r²SCAN predicts that the titanium tin oxide Ti<sub>2</sub>SnO<sub>6</sub> (P-31m) has an ε<sub>∞</sub> (r2SCAN) of 5.65.
HSE06 predicts that CaVO2 (R-3m) has a theoretical E<sub>g</sub> (direct) of 3.33 eV.
Boltzmann equation in r2SCAN predicts that KPb intermetallic (I4<sub>1</sub>/acd) has a relative coherence contribution to the lattice thermal conductivity at 300 K (BTE, r2SCAN) of 33.39 %, an anisotropy factor κ<sub>lat</sub>(max)/κ<sub>lat</sub>(min) at T = 300 K from the BTE with the r2SCAN meta-GGA of 1.02, a r2SCAN BTE phonon thermal conductivity κ<sub>ph</sub> in the direction of poorest heat conduction at 300 K of 0.33 W/mK, a ⟨Γ/ω⟩ (phonon BTE, r2SCAN, 300 K) of 5.66 % and a direction-averaged lattice contribution to the thermal conductivity at 300 K from Boltzmann transport theory at the r2SCAN level of 0.34 W/mK.
r²SCAN gives the (332) surface of Th2Pd (I4/mcm) a γ<sub>surf</sub> of 1.27 J m-2.
HSE06 gives ordered CuInSe<sub>0.5</sub>S<sub>1.5</sub> (C2) a theoretical band gap E<sub>g</sub> of 1.09 eV. In the lab, CuInSe0.5S1.5 (alloy, I-42d) shows a band gap of 1.33 eV (film, 295 K, optical transmission).
r²SCAN predicts that the iron boride Fe<sub>3</sub>B<sub>4</sub> (Immm) has a volume per atom of 7.7 Å³ per atom.
r²SCAN predicts that the nickel palladium silicide NiPdSi<sub>2</sub> (P2<sub>1</sub>/m) has a D<sub>calc</sub> of 6.86 g/cm³, an energy above the convex hull of competing phases of 38 meV/atom, an E<sub>coh</sub> per atom of 4.99 eV per atom and a density of states at the Fermi level of 0.32 per eV per atom.
r2SCAN+rVV10 gives the (130) surface of Ca3TeSe2 (Immm) a γ<sub>surf</sub> of 0.51 J m-2.
r²SCAN predicts that Mg<sub>5</sub>Pd<sub>2</sub>In<sub>4</sub> intermetallic (Pbam) has a spectral width of the hyperbolic region of 0.00 eV, a CIELAB chroma of 3, a lightness in CIE L*a*b* colour space of 91, a redness (a*) of -1, a color coordinate b* of 3 and a minimum plasma energy over polarizations of 4.23 eV.
r²SCAN predicts that IrAuIn<sub>4</sub> intermetallic (P4/mmm) has a volume per atom of 22.4 Å³ per atom.
r2SCANh predicts that the barium vanadium oxide Ba<sub>3</sub>V<sub>4</sub>O<sub>13</sub> (C2/c) has an E<sub>f</sub> of -2.97 eV per atom.
r²SCAN predicts that AsPO5 (P41212) has a K<sub>0</sub> of 133 GPa.
G0W0@r2SCAN (with r2SCAN's spin-orbit coupling added) gives orthorhombic indium monosulfide (Pnnm) a theoretical spin-orbit-corrected G0W0 minimum direct gap of 2.52 eV and a theoretical ΔE<sub>g</sub> (direct minus fundamental, SOC-corrected G0W0) of 0.55 eV.
r²SCAN predicts that the dysprosium iridium oxide Dy<sub>6</sub>IrO<sub>12</sub> (R-3) (remark: 4f moments left out; the magnetic order is undecided) has a net magnetic moment μ of 0.16 Bohr magnetons per atom.
r2SCAN+rVV10 predicts that the (001) surface plane of ordered GeTe<sub>0.5</sub>S<sub>0.5</sub> (Pm) has a γ<sub>surf</sub> of 0.22 J m-2.
r2SCAN+rVV10 predicts that the niobium molybdenum carbide NbMoC (Fdd2) has a net magnetic moment μ of 0.00 Bohr magnetons per atom.
r²SCAN gives the (10-1) surface of AsIO5 (Cc) a γ<sub>surf</sub> of 0.56 J m-2.
r²SCAN gives the lithium scandium silicide LiScSi<sub>2</sub> (Cmcm) a D<sub>calc</sub> of 2.56 g/cm³, an energy above the convex hull of competing phases of 39 meV/atom, an E<sub>coh</sub> per atom of 4.24 eV per atom and a density of states at the Fermi level of 0.19 per eV per atom.
r2SCAN+rVV10 gives monoclinic tantalum trisulfide a K<sub>0</sub> of 48 GPa.
B3LYP predicts that Ag2CdSiTeS3 (Cm) (remark: without LO-TO splitting) has a highest optical phonon frequency at Γ of 476 cm-1.
r2SCAN+rVV10 predicts that Ag2Te2S (C2/m) has a net magnetic moment μ of 0.00 Bohr magnetons per atom.
r2SCAN+rVV10 gives Sr<sub>2</sub>Au<sub>3</sub>Bi intermetallic (Fmmm) a D<sub>calc</sub> of 9.94 g/cm³, an energy above the convex hull of competing phases of 39 meV/atom, an E<sub>coh</sub> per atom of 3.70 eV per atom and a density of states at the Fermi level of 0.30 per eV per atom.
HSEsol gives Ge1 Te3 (P2<sub>1</sub>/c) an E<sub>f</sub> of 0.01 eV per atom.
AMSET without the carriers' screening of phonons (r2SCAN's bands fitted to HSE06's, with spin-orbit coupling) gives Al1 Sb1 Te1 Zn1 (R3m) an AMSET-predicted Seebeck coefficient α at 600 K for 10¹⁹ cm⁻³ electron doping of -330 μV K⁻¹, a Fröhlich scattering rate for electrons in the pristine material at 600 K of 35.8 per ps and a fraction of electron scattering due to polar phonons in the pure crystal at 600 K of 84 %.
r²SCAN predicts that Ge1 Mo1 Si1 (P4/nmm) has a volume per atom of 14.2 Å³ per atom.
r²SCAN gives B2 Co9 Ge4 (I-42m) a largest atomic magnetic moment of 0.94 μB, a magnetization of 0.50 T, a magnitude of the spin polarisation of the Fermi-level density of states of 14 % and an energy by which FM order is favored over the best competing order of 20 meV per magnetic atom.
r2SCAN, from the optical spectrum predicts that Pd<sub>3</sub>Pt<sub>2</sub> intermetallic (I4/mmm) has a plasma frequency of the Drude term of 6.93 eV.
r2SCAN+rVV10 predicts that Cu2CdSiTe4 (Pmn21) has a D<sub>calc</sub> of 5.86 g/cm³, an energy above the convex hull of competing phases of 11 meV/atom and an E<sub>coh</sub> per atom of 3.26 eV per atom. In experiments on Cu2CdSiTe4 (stannite, I-42m), the density is 5.86 g/cm³ (300 K, X-ray).
r²SCAN gives the (001) surface plane of lithium gadolinium oxide LiGdO<sub>2</sub> (Pnma) a γ<sub>surf</sub> of 1.09 J m-2.
r2SCAN+rVV10 predicts that the nickel vanadium selenide NiV<sub>2</sub>Se<sub>4</sub> (C2/m) has an E<sub>f</sub> of -0.81 eV per atom.
r2SCAN+rVV10 gives As3 In5 Se3 (Pmm2) a K<sub>0</sub> of 39 GPa.
G0W0@r2SCAN gives skutterudite Sn<sub>3</sub>Ir<sub>2</sub>Te<sub>3</sub> an onset energy of fast electron-initiated impact ionization (G0W0) of 3.92 eV, a theoretical G₀W₀ QP energy gap taken as input to the ionization rates of 1.14 eV, a G0W0 onset of fast hole-initiated impact ionisation of 3.9 eV and an electron lifetime τ(E<sub>c</sub> + 15 eV) from G_0W_0 of 0.59 fs.